First-principles data

We ran PBEsol on FeNaClBr3 [P1] (using the AgFeClBr3 cell parameters) and found that its net moment is 0.00 μB per atom.

When PuSi [Pnma] is calculated with r2SCAN, the net moment is 2.94 μB per atom. In the lab, PuSi (Pnma) shows a saturation moment per atom of 0.165 μB (saturation magnetisation).

We ran LDA+U on TaCrSr2O6 [I4/m] (remark: not the ground state) and found that its net moment is 0.30 μB per atom.

We ran PBEsol on VNa2S2F [C2/m] and found that its net moment is 0.00 μB per atom.

When Cu5MnAs [P4/mmm] is calculated with r2SCAN, the net moment is 0.64 μB per atom.

When CrPbLi2O4 [I-42m] is calculated with HSE06, the net moment is 0.25 μB per atom.

We ran PBEsol on FeO [I4/mmm] (remark: not the ground state) and found that its net moment is 0.00 μB per atom.

When Nb2CoAl4 [Cm] is calculated with HSE06, the net moment is 0.26 μB per atom.

When Rb2FeF5 [P4/mmm] (+3% uniaxial strain along [001]) is calculated with DD-r²SCANH, the net moment is 0.00 μB per atom.

We ran PBEsol on Cu5NiCo4 [Cm] and found that its net moment is 0.65 μB per atom.

When FePd3Co2 [Pmm2] (-1.5% uniaxial deformation along [001]) is calculated with r2SCAN, the net moment is 1.34 μB per atom.

When Co2Pt [C2/m] (spins ferromagnetic) is calculated with PBEsol, the net moment is 1.26 μB per atom.